KHg4As3 (R-3m) by DFT (r2SCAN) → magnetization M 0.00 μB per atom
MnNiP (P-62m) by r2SCAN+rVV10 → cell volume per atom 11.7 Å³/atom
Tl2HfF6 (Fm-3m) by DFT (r2SCAN) → magnetization M 0.00 μB per atom
potassium manganese trichloride (Pnma) by DFT (r2SCAN) → calculated direct gap Eg^dir 3.54 eV
Na2PdS2 (Cmc2_1) by r2SCANh → calculated direct gap Eg^dir 2.41 eV, calculated density 3.62 g cm⁻³, E_hull (compound itself excluded from the hull) -31 meV per atom
caesium hydride (Fd-3m) by hybrid DFT (HSE06) → calculated direct gap Eg^dir 2.89 eV; vs lab value: CsH (Fm-3m): band gap = 4.4 eV (at zero pressure)
Ni2(AsO4)F (I4_1/amd) by PBE+U → site magnetic moment (max.) 1.73 μ_B, volume magnetization μ0M 0.00 T, energy gain of the FM state over the most stable alternative spin configuration -9 meV per magnetic atom
bismuth cobaltate (Cc) by r2SCAN+U → calculated density 8.57 g cm⁻³, E_hull (compound itself excluded from the hull) 91 meV per atom
K2TcCl6 (Fm-3m) by r2SCAN+rVV10 → calculated density 2.82 g cm⁻³, E_hull (compound itself excluded from the hull) -118 meV per atom, E_coh per atom 3.53 eV/atom
Cl2·2H2O (P2_1/c) by DFT (r2SCAN) → calculated density 1.70 g cm⁻³, E_hull (compound itself excluded from the hull) 30 meV per atom, E_coh per atom 2.98 eV/atom
NbNiB (Cmcm), compare: mixture by DFT (PBE) → DFT-PBE atomic volume 11.26 Å³/atom, PBE formation energy -0.590 eV/atom; vs lab value: volume = 11.41 Å³/atom (diffraction)
Na2TiCl4 (Pbam) by r2SCAN+U+rVV10 → magnetization M 0.00 μB per atom
Gd2Bi (P4/nmm) by DFT (r2SCAN) → cell volume per atom 30.6 Å³/atom
BeAl2S4 (Fd-3m) by DFT (r2SCAN) → cell volume per atom 16.4 Å³/atom
CuTeCl (P1) by DFT (r2SCAN) → calculated density 4.10 g cm⁻³, E_hull (compound itself excluded from the hull) 58 meV per atom, E_coh per atom 2.88 eV/atom, density of states at the Fermi level 0.04 per eV per atom
BiReO4(TeO3) (Pmn2_1) by DFT (r2SCAN) → magnetization M 0.00 μB per atom